crystal & space group & system & functional & remark & volume [Å³/atom] & expt. \\
\hline
ordered CdS0.25Se0.5Te0.25 & P3m1, trigonal & P3m1 ordered phase, 30% dissimilar pairs & DFT-PBEsol & - & 28.8 & - \\
Sn2Cd4Se3Te3 & P3m1 & - & DFT-PBEsol & - & 33.9 & - \\
ordered In0.5Al0.5N & P3m1, trigonal & - & DFT (LDA) & - & 12.7 & - \\
ordered Mg0.25Cd0.5Zn0.25Se & P3m1, trigonal & - & DFT (LDA) & - & 25.1 & - \\
Cu & Fm-3m & - & r2SCAN+rVV10 & - & 11.3 & volume = 11.81 Å³/atom (diffraction) \\
LiMnPO4 & Pnma & - & PW91 & - & 11.0 & volume = 10.81 Å³/atom (diffraction) \\
SnPtS4 & P3m1, trigonal & (0001) plane strained biaxially by +1.6% & r2SCAN+D3(BJ) & - & 21.4 & - \\
ilmenite-type ZnGeO3 & - & (10-10) plane strained biaxially by +0.5% & rigid-ion Morse (force field) & - & 9.8 & - \\
WN & Fm-3m & - & DFT-PBEsol & - & 10.1 & WN (P-6m2): volume = 10.23 Å³/atom (diffraction) \\
Ga4Al3N4P3 & Cm, monoclinic & - & DFT (r2SCAN) & - & 14.4 & - \\
rock-salt LiBr & - & under 10 GPa & RPBE & - & 17.1 & LiBr (Fm-3m) at ambient pressure: volume = 20.81 Å³/atom (diffraction) \\
CuPt-ordered InAlP2 & R3m & -1.5% biaxial strain in the (0001) plane & PBEsol+D3(BJ) & - & 21.8 & - \\
TaMoS2Se2 & P-6m2, hexagonal & - & r2SCAN+D3(BJ) & - & 19.9 & - \\
Lu2FeAlO6 & I4/m & - & SevenNet-0 (machine-learned potential) & not the ground state & 10.6 & - \\
HfAgGe & I4/mmm, tetragonal & - & DFT-PBEsol & - & 17.6 & - \\
cubic PbTiO3 & Pm-3m, cubic & under 16 GPa & DFT-PBEsol & - & 11.2 & PbTiO3 (P4mm) at ambient pressure: volume = 12.66 Å³/atom (90 K, diffraction) \\